First-principles data

V2O5 (Pnma)
functional: r²SCAN+rVV10
remark: without LO-TO splitting
highest Γ-point phonon frequency: 1103 cm⁻¹
expt.: V2O5 (Pmmn): highest zone-centre phonon 992 cm⁻¹ (Raman spectroscopy)

EuIrAgH6 (F-43m)
functional: DFT-r2SCAN
average on-site harmonic force constant for europium: 111 N/m
average on-site harmonic force constant for iridium: 493 N/m
average on-site harmonic force constant for silver: 19 N/m
average on-site harmonic force constant for hydrogen: 89 N/m